Calculated properties

ordered In<sub>0.75</sub>Ga<sub>0.25</sub>P<sub>0.5</sub>As<sub>0.5</sub> [Pmm2]
functional: r²SCAN
formation energy: -0.4 eV per atom

CdCl2-type CoCl<sub>2</sub> [R-3m], uniaxially strained by -0.8% along [11-20]
functional: rVV10
volume: 21 Å³ per atom
experiment: unstrained CoCl2 (R-3m): volume = 21.09 Å³/atom (diffraction)

BiSbGa2Te6, sheet, +1.5% biaxial strain in its plane
functional: LDA
theoretical smallest direct gap: 0.505 eV

B2 CsBr
functional: GW (G0W0@PBE)
theoretical band gap: 6.6 eV
experiment: band gap = 7.3 eV

ordered Ba<sub>0.5</sub>Sr<sub>0.5</sub>TiO<sub>3</sub> [Pm]
functional: HSEsol
theoretical band gap: 3.4 eV
experiment: Ba0.5Sr0.5TiO3 (alloy, Pm-3m): band gap = 3.46 eV (film, optical absorption edge)

SnHfO4 [Cmmm], on the lattice of SnGeO4
functional: PBE
lowest optical phonon at the zone centre (negative if imaginary): -138.2 cm⁻¹

AlBN<sub>2</sub> [P3m1]
functional: PBEsol
density: 3.315 g/cm³
mean distance to the nearest neighbour: 1.641 Å
lattice constant a: 2.853 Å
lattice constant c: 4.675 Å
mean distance from the Al site to its 4 nearest neighbours: 1.827 Å

AsNbO4 [Cmmm]
functional: SevenNet-0 (machine-learned potential)
formation energy: -1.8 eV per atom

FeCu<sub>3</sub>Co<sub>4</sub>Mn<sub>4</sub>Ni<sub>4</sub> [I4mm], 5 GPa
functional: PBE
lattice constant a: 5.718 Å
lattice constant c: 11.01 Å
density: 8.642 g/cm³
mean distance to the nearest neighbour: 2.426 Å
shortest distance from Co to its first shell of neighbours: 2.401 Å
longest distance from Co to its first shell of neighbours: 2.904 Å

ordered NaTa<sub>0.5</sub>Nb<sub>0.5</sub>O<sub>3</sub> [P4/m]
functional: PBE
lattice constant a: 5.542 Å
lattice constant c: 3.985 Å
density: 5.641 g/cm³
mean distance to the nearest neighbour: 2.104 Å
shortest distance from Na to its first shell of neighbours: 2.548 Å
longest distance from Na to its first shell of neighbours: 3.066 Å

sulvanite-type Cu<sub>3</sub>TaSe<sub>4</sub> [P-43m], uniaxially strained by +2.4% along [111]
functional: r²SCAN
electron effective mass: 1.06 electron masses

VOCl, sheet, isotropic in-plane strain of -1.2%
functional: LDA
theoretical band gap: 0.0 eV